Computed values

Q: What does HISS give for Au3CoNi2O6 (#12) (remark: not the ground state)?
A: The calculated energy band gap is 0.00 eV.

Q: What does GGA-PBEsol give for LaPtAl3 (I4mm)?
A: The calculated energy band gap is 0.00 eV.

Q: What does r²SCAN give for CsSnFBr2 (#11) (P = 1.5 GPa)?
A: The calculated energy band gap is 3.20 eV.

Task: estimate the GGA-PBEsol result for YAg2In (#139).
Answer: calculated energy band gap 0.00 eV

In the lab, unstrained YAl2 (Fd-3m) shows a band gap of 0 eV (a metal, no gap).
Q: What does HSE give for YAl2 (yttrium dialuminide) (#191) ((0001) in-plane biaxial strain of -2%)?
A: The calculated energy band gap is 0.00 eV.

Q: What does HSE give for BaMgAg2Si (I-4m2) (on the lattice of BaMgAg2Al)?
A: The calculated energy band gap is 0.00 eV.

Task: estimate the HSE result for GdCuO2 (P63/mmc).
Answer: calculated energy band gap 3.82 eV

Task: estimate the LDA result for Sc3Rh3Fe2CoCd3 (#44).
Answer: calculated energy band gap 0.00 eV

Task: estimate the LDA result for NaCd2GaSe4 (#82).
Answer: calculated energy band gap 0.80 eV

Task: estimate the AM05 result for TlMgBiBr6 (#149).
Answer: calculated energy band gap 2.95 eV

When CaMoO4 (tetragonal scheelite, I41/a) is measured, the band gap is 3.79 eV (powder, UV-vis diffuse reflectance).
Task: estimate the r²SCAN+rVV10 result for CaMoO4 (I41/amd).
Answer: calculated energy band gap 4.16 eV

Task: estimate the HSE result for BaSI (#12).
Answer: calculated energy band gap 2.58 eV

Q: What does PBEsol+SOC give for SrPt3In2 (P6/mmm) (on the lattice of SrPt3Al2)?
A: The calculated energy band gap is 0.00 eV.

Task: estimate the GGA-PBEsol result for CuHg2InSe4 (#121) (in the CuHg2GaSe4 lattice).
Answer: calculated energy band gap 0.00 eV

Task: estimate the HSE03+SOC result for Ta4RhCu (#65).
Answer: calculated energy band gap 0.00 eV

Experimentally, ZrNi (Cmcm) has a band gap of 0 eV (CrB type, a metal, no gap).
Q: What does LDA give for B33 ZrNi?
A: The calculated energy band gap is 0.00 eV.

Task: estimate the HSE result for BaPtAl3 (#107) (in the BaPtSi3 lattice).
Answer: calculated energy band gap 0.00 eV

Task: estimate the TASK result for In2SbBi (I-42d).
Answer: calculated energy band gap 0.00 eV

In experiments on unstrained CdS (zincblende, F-43m), the band gap is 2.4 eV (300 K, direct).
Q: What does GW (G0W0@r²SCAN) give for zinc-blende CdS (F-43m) (+4.5% shear strain between [110] and [001])?
A: The calculated energy band gap is 2.13 eV.

Task: estimate the HSE result for ZnHg3Te4 (#38).
Answer: calculated energy band gap 0.38 eV

Q: What does HSE give for Ag2CuAl (#123)?
A: The calculated energy band gap is 0.00 eV.

Task: estimate the DD-r²SCANH result for Ga2Te2S3 (#12).
Answer: calculated energy band gap 1.11 eV

Experimentally, unstrained NbFeSb (F-43m) has a band gap of 0.51 eV (at an unstated temperature, from high-temperature transport measurements).
Task: estimate the HSE result for NbFeSb (F-43m) (-3% biaxial strain in the (001) plane).
Answer: calculated energy band gap 1.10 eV

When Ba2WO5 (Pnma) is measured, the band gap is 3.9 eV (powder, UV-vis diffuse reflectance).
Q: What does HSE give for Ba2WO5 (#62)?
A: The calculated energy band gap is 4.27 eV.

Task: estimate the evGW@r²SCAN result for K3GeSe3 (C2/m) (-3.6% biaxial strain in the (010) plane, other dimensions held).
Answer: calculated energy band gap 4.21 eV

Task: estimate the rMS-RPBEl result for Mg2SnGeSe6 (#146) (remark: doubtful: the gap is so narrow that the bands may be crossed or inverted).
Answer: calculated energy band gap 0.13 eV

Q: What does HSE give for Ge13C (#119) ((001) in-plane biaxial strain of -2%)?
A: The calculated energy band gap is 0.00 eV.

Measurements on SrAl2O4 (P21) find a band gap of 6.5 eV.
Q: What does HSE give for SrAl2O4 (strontium aluminate) (#5)?
A: The calculated energy band gap is 5.91 eV.

Task: estimate the r²SCAN+D4 result for Ga3Al2N2As3 (#160).
Answer: calculated energy band gap 0.00 eV

When unstrained PbO (tetragonal alpha-PbO (litharge), P4/nmm) is measured, the band gap is 1.8 eV (single crystal, reflectivity).
Task: estimate the r²SCAN result for PbO (lead monoxide) (#225) (in the BaO lattice).
Answer: calculated energy band gap 0.25 eV

Q: What does HSE give for CdSiAsP (I212121) (on the lattice of ZnSiAsP)?
A: The calculated energy band gap is 1.95 eV.

Q: What does HSEsol give for TiRu4Zn2Ge (P4/mmm)?
A: The calculated energy band gap is 0.00 eV.